Compound  Symmetry  Case  Functional  Result  experiment
CuNa₂Se₄Ta  I4̄2m, tetragonal  -  the learned potential PET-MAD, at its own relaxed structure and not DFT's  volume after relaxation with a machine learning potential 23.24 Å³/atom; MLFF-predicted E_form after MLFF relaxation -0.924 eV/atom; ΔE_MLIP vs. competing phases (all phases MLIP-relaxed) 34 meV/atom  -
Ag₃CuS₂  C2/m, monoclinic  -  r2SCANh  theoretical band gap 1.87 eV  Ag3CuS2 (jalpaite, I41/amd): band gap = 1.05 eV (298 K, direct)
Mg₅Pt₆ScSn₃  P3m1, trigonal  -  GGA-PBE  mean atomic volume 19.6 Å³/atom  -
BrFHRb  Ima2, orthorhombic  -  HSE06 hybrid DFT  theoretical band gap 5.54 eV  -
BaMg₂P₂  P3̄m1, trigonal  -  GGA-PBE  mean atomic volume 25.3 Å³/atom  -
C15 Co₂Y  -  spin-unpolarized  r2SCAN meta-GGA  B_0 145 GPa  -
Cr₃LuMg₂S₈  R3̄m, rhombohedral  -  r2SCAN meta-GGA  formation energy per atom -1.44 eV/atom  -
SrIrTcO6  P-31c  -  HSE06 hybrid DFT  HSE06 band gap 0.31 eV  -
triclinic nickel metavanadate  -  -  r2SCAN+U  mean atomic volume 10.9 Å³/atom  volume = 10.88 Å³/atom (diffraction)
Ba₂HfO₆Ti  P4mm, tetragonal  -  r2SCAN meta-GGA  formation energy per atom -3.53 eV/atom  -
F₆MnOs  P1̄, triclinic  -  r2SCAN meta-GGA  formation energy per atom -2.27 eV/atom  -
BNb₆S₃  P6₃22, hexagonal  -  DFT-LDA  net magnetic moment μ 0.00 μB/atom  -
AlMoO₇V  Pnma, orthorhombic  -  r2SCAN meta-GGA  volumetric mass density 3.38 g cm⁻³; formation energy with respect to competing phases 0 meV/atom; E_coh per atom 5.92 eV/atom  -
BNi₃W₂  P6₃/mmc, hexagonal  spin-unpolarized  r2SCAN meta-GGA  mean atomic volume 11.1 Å³/atom  -
HIrS₂  Pnnm, orthorhombic  -  r2SCAN meta-GGA  net magnetic moment μ 0.00 μB/atom  -
I₆Li₂Te  P3̄1m, trigonal  -  r2SCAN+rVV10  mean atomic volume 35.0 Å³/atom  -